Experiment gives BiSeI (Pnma) a formation enthalpy of -102.7 kJ/mol (powder, 298 K, EMF of concentration cells). According to rev-vdW-DF2, BiSeI in P21/m has a heat of formation of -0.57 eV atom⁻¹.
At the r²SCAN+rVV10 level, TiHf2S3Se3 in R3 shows a heat of formation of -1.62 eV atom⁻¹.
According to WC, TaW3Se8 in Imm2 (remark: doubtful: it includes the strain energy of another functional's geometry) has a heat of formation of -0.59 eV atom⁻¹.
At the rev-vdW-DF2 level, Ta2Ga2O2BrCl7 in P1 shows a heat of formation of -1.63 eV atom⁻¹.
At the PBEsol level, Lu2NiZnO6 in C2/m shows a heat of formation of -2.27 eV atom⁻¹.
At the HSE06+D3(BJ) level, GeH3BCl5NSi in P21/m (remark: doubtful: it includes the strain energy of another functional's geometry) shows a heat of formation of -0.81 eV atom⁻¹.
Measurements on Al3Co (phase not stated) find a formation enthalpy of -36.4 kcal/mol (298 K). At the PBEsol level, Al3Co in Immm shows a heat of formation of -0.30 eV atom⁻¹.
At the LDA level, Sc2FeIn in P4/mmm shows a heat of formation of -0.43 eV atom⁻¹.
According to SevenNet-l3i5 (machine-learned potential), La2STeH2 in P-3m1 has a heat of formation of -1.43 eV atom⁻¹.
At the PBEsol level, BaCaHf2O6 in Amm2 shows a heat of formation of -3.45 eV atom⁻¹.
According to HSE06, Zr3Ir2RhIn3 in P-62m has a heat of formation of -0.84 eV atom⁻¹.
According to PBEsol, Cr2MoMnO8 in Cm has a heat of formation of -1.85 eV atom⁻¹.
According to PBEsol, Sr2Cu2TiSe5 in C2/m has a heat of formation of -1.17 eV atom⁻¹.
At the PET-OMat-S (machine-learned potential) level, Hf2ZrCr3N6 in P-62m shows a heat of formation of -0.84 eV atom⁻¹.
At the HSE06 level, Ti2CoNiGe2 in Pmc21 shows a heat of formation of -0.58 eV atom⁻¹.
According to PBEsol, RuNi3Cu2 in P3m1 has a heat of formation of 0.11 eV atom⁻¹.
According to PET-OMat-S (machine-learned potential), Hg2Cd2S3Te in P4mm has a heat of formation of -0.22 eV atom⁻¹.
At the PET-MAD-S 1.6 (machine-learned potential) level, Cs2WCl4I2 in I4/mmm shows a heat of formation of -1.41 eV atom⁻¹.
At the BEEF-vdW level, ThCuSbO in P4/nmm (remark: doubtful: it includes the strain energy of another functional's geometry) shows a heat of formation of -1.75 eV atom⁻¹.
According to PBEsol, AgGaCl3Br in P1 has a heat of formation of -0.91 eV atom⁻¹.
According to r2SCAN, Mg2CdGeSe4 in Cm (remark: doubtful: it includes the strain energy of another functional's geometry) has a heat of formation of -0.91 eV atom⁻¹.
According to r2SCAN, HoKSe2 in R-3m has a heat of formation of -2.09 eV atom⁻¹.
According to LDA, Mg3Y3RhAgZn in P-6 (remark: doubtful: it includes the strain energy of another functional's geometry) has a heat of formation of -0.40 eV atom⁻¹.
According to r2SCAN, LiGe2As3 in Imm2 has a heat of formation of -0.20 eV atom⁻¹.
At the r2SCAN level, AsAlNSb in P3m1 shows a heat of formation of 0.39 eV atom⁻¹.
Measurements on HgWO4 (C2/c) find a formation enthalpy of -937 kJ/mol (298 K). At the LDA level, HgWO4 in I41/a (remark: doubtful: it includes the strain energy of another functional's geometry) shows a heat of formation of -1.78 eV atom⁻¹.
At the rVV10 level, C6H4FN3 in Fdd2 shows a heat of formation of 0.06 eV atom⁻¹.
According to HSE06, Bi5SeS4 in Immm has a heat of formation of -0.04 eV atom⁻¹.
At the SevenNet-l3i5 (machine-learned potential) level, Ba2CoNi3P8 in P-4m2 shows a heat of formation of -0.69 eV atom⁻¹.
According to r2SCAN, HfWSi2C4 in P3m1 (P3m1 order with 30% unlike pairs) has a heat of formation of 0.03 eV atom⁻¹.
According to OFR2, UV2O6 in C2/m (remark: doubtful: it includes the strain energy of another functional's geometry) has a heat of formation of -2.82 eV atom⁻¹.
At the MACE-MPA-0 (machine-learned potential) level, Li2KAsI6 in R-3 shows a heat of formation of -1.00 eV atom⁻¹.